1. orthorhombic WO2 in #62: r2SCAN meta-GGA E_form -2.10 eV atom⁻¹; vs experiment: WO2 (P21/c): formation enthalpy = -2.037 eV/atom (298 K, Kubaschewski thermochemical tables)
2. Pd3V in #194: r2SCAN meta-GGA average volume per atom 14.5 Å3/atom; vs experiment: Pd3V (I4/mmm): volume = 14.34 Å³/atom (diffraction)
3. MoWS4 in #166, temperature: 300: r2SCAN+rVV10 r2SCAN-BTE orientationally averaged lattice thermal conductivity at 300 K in the isotopically pure limit 128.15 W m⁻¹ K⁻¹, r2SCAN BTE 4ph share of heat-carrying phonon scattering at T = 300 K 3.7 %, phonon mean free path at 50% cumulative lattice thermal conductivity at 300 K (BTE, r2SCAN) 292.5 nm
4. Fe2TaLiSi2 in #164: r2SCAN meta-GGA magnetization M 0.00 μB/atom
5. BiNa3Sb2Se6 in #2, (212)-oriented surface: r2SCAN meta-GGA surface energy per unit area 0.28 J/m^2
6. Ta2Li2TeO9 in #161: r2SCAN meta-GGA average volume per atom 10.4 Å3/atom
7. Tm3As2S3 in I4/mmm, (112) surface: r2SCAN+rVV10 vacuum work function 3.31 eV
8. CoMg17O18 in #164: r2SCAN+U crystal density 3.76 g cm⁻³, energy relative to competing phases 1 meV atom⁻¹
9. AgLaCaSeS2 in #62, (201)-oriented surface: r2SCAN meta-GGA surface energy per unit area 0.74 J/m^2
10. TaAuLi2Te4 in #111: r2SCAN meta-GGA modulus of rigidity (G) 6 GPa, Young's modulus 16 GPa
11. GaScAs2 in #36: r2SCAN meta-GGA crystal density 5.00 g cm⁻³, energy relative to competing phases 252 meV atom⁻¹, atomization energy per atom 3.92 eV atom⁻¹
12. GaGe2Si4As in #160: r2SCAN meta-GGA E_form -0.08 eV atom⁻¹
13. Ag5InSn in C2/c, (010) surface: r2SCAN meta-GGA surface energy per unit area 0.86 J/m^2
14. WTiC2 in #194: DFT (PBEsol) crystal density 10.68 g cm⁻³, energy relative to competing phases 7 meV atom⁻¹, density of states at the Fermi level 0.10 per eV per atom
15. TlSe-type TlS: r2SCAN+rVV10 E_form -0.33 eV atom⁻¹; vs experiment: formation enthalpy = -52.72 kJ/mol, or -0.2732 eV/atom (298 K)
16. Cd2HgS3 in #119: r2SCAN+rVV10 crystal density 5.73 g cm⁻³, energy relative to competing phases 18 meV atom⁻¹, atomization energy per atom 2.68 eV atom⁻¹
17. PtLaO in #63: DFT-LDA modulus of rigidity (G) 37 GPa, Young's modulus 99 GPa
18. HgGeSb2 in #122: a learned potential, on a structure that the potential relaxed and DFT didn't mean atomic volume of the structure optimised with a machine-learned potential and not with DFT 30.25 Å3/atom, ΔEf with both energy and relaxation from an ML potential instead of DFT 0.076 eV atom⁻¹, machine-learned force field energy above the hull of competing phases (MLFF-optimised geometry, not optimised by DFT) 76 meV atom⁻¹
19. Ba3Ti3O6(BO3)2 in P-62m: G0W0@r2SCAN (with r2SCAN's spin-orbit coupling added) calculated direct QP gap (G₀W₀+SOC) 4.72 eV, lowest direct bandgap relative to the fundamental bandgap (one-shot GW with spin-orbit interaction) 0.55 eV
20. Pd4NiO5 in #84: r2SCAN+U maximum atomic magnetic moment μ_max 1.58 μ_B, Js 0.00 T, magnetic energy difference ΔE = E_other − EFM (lowest-energy other order) -5 meV per magnetic atom
21. WZ AlAs, carriers: holes: PBEsol, with the gap widened to HSE06's electronic dielectric constant with a scissor shift to the HSE06 band gap 8.6, static dielectric constant with the band gap corrected to the HSE06 value 10.6
22. CaGeTe2 in #166: r2SCAN+rVV10 average volume per atom 29.4 Å3/atom
23. Bi2AsS2 in C2/m: AMSET without the carriers' screening of phonons (r2SCAN's bands fitted to HSE06's, with spin-orbit coupling) AMSET hole drift mobility at T = 900 K 27 cm² V⁻¹ s⁻¹, p-type PF_max (AMSET, 900 K) 4.7 μW/(cm K²), S (AMSET, p = 10¹⁹ cm⁻³, T = 900 K) 32 uV/K, maximum p-type thermoelectric figure of merit at 900 K (assumed κL) 0.23, hole mobility μh at 900 K along the second-highest-mobility axis (AMSET) 28 cm² V⁻¹ s⁻¹, intrinsic hole–polar-phonon scattering rate at 900 K 166.9 per ps
24. BaZnOSe in R3m: rev-vdW-DF2 calculated Eg 1.90 eV